Simulation summary

PBE+D3(BJ) gives BiSbTe3 (#12) (C2/m configuration, 56% heteroatomic pairs) an atomic volume of 32.4 A^3/atom.
CHGNet 0.3.0+D3(BJ) (machine-learned potential) predicts that K2PtC2 (P-3m1) has an atomic volume of 23.0 A^3/atom.
MACE-MPA-0 (machine-learned potential) predicts that Sc2GaAl3N6 (Cm) (+0.5% uniaxial strain along [100]) has an atomic volume of 9.8 A^3/atom.
MACE-MPA-0 (machine-learned potential) gives B1 PbS an atomic volume of 27.3 A^3/atom. Experimentally, PbS (Fm-3m) has a volume of 25.86 Å³/atom (120 K, diffraction).
MACE-MPA-0+D3(BJ) (machine-learned potential) gives Sb2Te3 (#166) ((0001) in-plane biaxial strain of -1.5%) an E_strained − E_unstrained of 2.235 meV atom⁻¹ and an average of the two in-plane principal stresses (tension taken as positive) of -0.773 GPa.
SCAN gives MgSn5O6 (#8) (at p = 3 GPa) a calculated direct gap Eg,dir of 1.086 eV.
r2SCAN meta-GGA predicts that TiNbC2 (#123) has an E_form of -0.90 eV atom⁻¹.
SevenNet-l3i5 (machine-learned potential) predicts that ordered Ta0.5Nb0.5P (#59) has an atomic volume of 16.2 A^3/atom.
DFT (PBE) predicts that HfPtSi (#216) (+2% biaxial strain in (110), no Poisson relaxation) has a calculated direct gap Eg,dir of 1.773 eV.
PBE+D3(BJ) gives Mo3ReS8 (#44) (uniaxial [100] strain of -1.2%) an atomic volume of 17.0 A^3/atom.
DFT (PBE) predicts that BaTiIr6Si4 (P6/mmm) (remark: doubtful) has an average DOS within approximately ±0.4 eV of the Fermi level of 0.589 states/eV per atom.
DFT (PBE) gives TiSi2O6 (#21) (at the lattice parameters of SnSi2O6) a hole effective mass (harmonic mean over directions) of 2.268 m0.
DFT (PBEsol) predicts that VNbO4 (#119) (remark: doubtful) has a spin polarization near EF of 89.72 % and a maximum spin magnetic moment on a single atom of 1.646 Bohr magnetons.
GLLB-SC predicts that Zn4SSe2Te (#25) (uniaxial [100] strain of -2%) has an electron effective mass of 0.14 m0.
RPBE gives GePb3C6 (#8) an average DOS within approximately ±0.2 eV of the Fermi level of 0.281 states/eV per atom.
DFT (PBE) gives La3AlC (#221) an atomic volume of 28.2 A^3/atom.